Calculated properties

r²SCAN50 predicts that potassium arsenide (P6₃/mmc, no. 194) (constrained to the K₃P lattice) has a calculated smallest direct gap of 2.684 eV.
DFT (r2SCAN) gives GeN₃Cl (P2₁/m, no. 11) (constrained to the PbN₃Cl lattice) a calculated smallest direct gap of 2.667 eV.
HSE12s predicts that germanium monosulfide (P3m1, no. 156) ((0001) plane strained biaxially by -1%) has a calculated smallest direct gap of 2.731 eV. When unstrained GeS (Pnma) is measured, the smallest direct gap is 1.7 eV (single crystal, 20 K, photoreflectance).
evGW@r²SCAN predicts that HgNa₂Br₂I₂ (P1, no. 1) has a calculated smallest direct gap of 5.454 eV.
GLLB-SC predicts that RhTlRb₂F₆ (Fm3̄m, no. 225) has a calculated smallest direct gap of 4.004 eV.
r²SCAN+SOC predicts that magnesium orthogermanate (Imma, no. 74) (at 16 gigapascals) has a calculated smallest direct gap of 4.223 eV. When Mg2GeO4 (spinel, Fd-3m) is measured, the optical gap is 5.1 eV (film, spectroscopic ellipsometry).
DD-PBE0 gives h-boron nitride (P6₃/mmc, no. 194) (under +1.5% shear between [0001] and [11̄00]) a calculated smallest direct gap of 6.836 eV. In experiments on BN (hexagonal (h-BN), P63/mmc), the smallest direct gap is 6.45 eV (film, doped, 300 K, photocurrent excitation spectroscopy).
PBEsol0 predicts that ZnBiI (Cmcm) (-1.6% uniaxial strain along [001]) (remark: doubtful) has a calculated smallest direct gap of 1.219 eV.
PBE0 gives ordered ZnS₀.₈Te₀.₂ (R3m, no. 160) a calculated smallest direct gap of 1.835 eV.
BEEF-vdW predicts that calcium pyrovanadate (P1̄, no. 2) (under uniaxial strain of -1.5% in the [010] direction) has a calculated smallest direct gap of 2.903 eV. In experiments on unstrained Ca2V2O7 (P-1), the band gap is 2.67 eV (powder, UV-visible absorption edge).
DFT (r2SCAN) gives Au3VSe4 (P-43m) (+0.75% biaxial strain in the (110) plane) a calculated smallest direct gap of 0.863 eV.
hybrid DFT (HSE06) predicts that TiGeO₄ (Cmmm, no. 65) (at 5 gigapascals) has a calculated smallest direct gap of 2.925 eV.
DFT (r2SCAN) predicts that scandium iodide (R3̄, no. 148) ((0001) plane strained biaxially by +3%) has a calculated smallest direct gap of 2.536 eV.
hybrid DFT (HSE06) predicts that MoV₂O₈ (Cmm2, no. 35) (under uniaxial strain of -2.25% in the [010] direction, other dimensions fixed) has a calculated smallest direct gap of 2.666 eV.
MS0 gives chalcopyrite copper indium sulfide (I4̄2d, no. 122) (at 4.5 gigapascals) a calculated smallest direct gap of 0.498 eV. Measurements on CuInS2 (I-42d) at ambient pressure find a band gap of 1.5 eV (optical absorption and thermoreflectance).
DFT-PBEsol gives ordered Mg₀.₄Cd₀.₆O (I4/mmm, no. 139) (remark: doubtful: the gap is so narrow that the bands may be crossed or inverted) a calculated smallest direct gap of 1.512 eV.
hybrid DFT (HSE06) gives YNbSe4 (I41/a) a calculated smallest direct gap of 1.140 eV.
DFT (LDA) predicts that GaAl5P6 (P-4m2) has a calculated smallest direct gap of 1.414 eV.
hybrid DFT (HSE06) predicts that ordered GaAs₀.₈Sb₀.₂ (Cm, no. 8) has a calculated smallest direct gap of 0.925 eV and a hole mass (harmonic mean over directions) of 0.122 m_e.
vdW-DF3-opt1 predicts that CdKP (P6₃/mmc, no. 194) has a calculated smallest direct gap of 0.283 eV.
DFT-PBEsol gives Rb3YCl6 (R-3) a calculated smallest direct gap of 5.282 eV.
hybrid DFT (HSE06) gives AlTlS₂ (I4̄m2, no. 119) a calculated smallest direct gap of 2.961 eV.
PBE0 gives HfCa₂S₄ (I4/mmm, no. 139) a calculated smallest direct gap of 2.145 eV.
hybrid DFT (HSE06) predicts that PbBa₄TeSe₄ (I4/m, no. 87) has a calculated smallest direct gap of 2.416 eV.